According to PBEsol, MgGeO3 (C2/m) (+2% biaxial strain in the (001) plane, other dimensions held) has a mean electron mass of 0.33 electron masses.
According to PBEsol, a two-dimensional crystal of MoSSe (remark: doubtful) has an ionization potential of 6.02 eV.
According to LAK, Rb2PtGe2 (P-3m1, trigonal) has a volume of 43.6 Å³ per atom.
According to PBEsol+D3(BJ), LuF3 (P-3m1, trigonal) has a calculated band gap of 6.74 eV.
At the HSE06@PBE level, ZrSi7C8 (P3m1, trigonal) (in the GeSi7C8 lattice) shows a calculated band gap of 1.85 eV.
According to r2SCAN, ScAlN2 (P3m1, trigonal) (at 20 gigapascals) (remark: without LO-TO splitting) has a top optical phonon of 765 cm⁻¹.
As measured, unstrained Ba2LaNbO6 (C2/m) has a volume of 16.10 Å³/atom (diffraction). At the r2SCAN level, Ba2LaNbO6 (C2/m, monoclinic) ((010) plane strained biaxially by -1.6%) shows a volume of 15.9 Å³ per atom.
At the WC level, NaBiF2Br2 (P4mm) shows a calculated smallest direct gap of 1.458 eV.
At the LDA level, MnZnSe2 (Cm, monoclinic) shows a largest spin moment on one atom of 4.432 μB.
According to PBEsol, PdAuCu2Sn2 (Cmmm, orthorhombic) (remark: doubtful) has a density of states within about 0.4 eV of the Fermi level of 0.337 states/eV per atom.
At the PBE level, Sr4ScNbO8 (C2/m, monoclinic) (-0.5% strain applied along the [010] axis) shows a longest distance from Sr to its first shell of neighbours of 2.994 Å and a mean transverse strain of 0.106 %.
At the PBEsol level, Ba2HfZrP4 (P4mm, tetragonal) ((001) plane strained biaxially by +2%) shows a calculated band gap of 0.00 eV.
According to PBE, rhombohedral PbZrO3 (R3m, rhombohedral) has a calculated band gap of 3.10 eV.
At the r2SCAN level, GeSi7 (Pm, monoclinic) shows a density of 2.735 g/cm³, a mean distance to the nearest neighbour of 2.357 Å, a lattice constant a of 6.369 Å, a lattice constant b of 3.850 Å, a lattice constant c of 6.667 Å and a β of the conventional cell of 90.00 °.
According to r2SCAN, TaGe (F-43m, cubic) has a volume of 24.6 Å³ per atom.
At the r2SCAN level, Fe2BiAsO6 (Cmc21) shows a net moment of 0.00 μB per atom.
According to PBEsol, SrMgBr4 (P4/mmm, tetragonal) has a calculated smallest direct gap of 1.884 eV.
At the PBE level, Ca2ZrHfO6 (P4mm, tetragonal) shows a static permittivity of 42.8.
According to PBE, Cs4BaBr6 (R-3c, rhombohedral) (+2.4% strain applied along the [11-20] axis) has an energy relative to the unstrained cell of 0.738 meV/atom and a uniaxial stress, positive in tension of 0.206 GPa.
According to PBE, PtNiSi (F-43m, cubic) (at 20 gigapascals) has a density of states within about 0.2 eV of the Fermi level of 0.559 states/eV per atom and a mean Fermi velocity of 7.122 10⁵ m/s.
According to BLYP, HfZrMo4N6 (R3, rhombohedral) ((0001) plane strained biaxially by -0.8%) has a density of states within about 0.4 eV of the Fermi level of 0.406 states/eV per atom.
According to PBE+U, CoVF5 (C2/c) has a lattice constant a of 8.664 Å, a lattice constant b of 6.272 Å, a lattice constant c of 7.629 Å and a β of the conventional cell of 116.3 °.
According to LDA, Pb3ZrTi2O9 (Pmm2, orthorhombic) (remark: doubtful) has a hole mass (harmonic mean over directions) of 0.482 m_e.
At the AM05 level, SiC (P6_3/mmc, hexagonal) (remark: doubtful: it includes the strain energy of another functional's geometry) shows an energy relative to the P63mc structure of 674.3 meV/atom.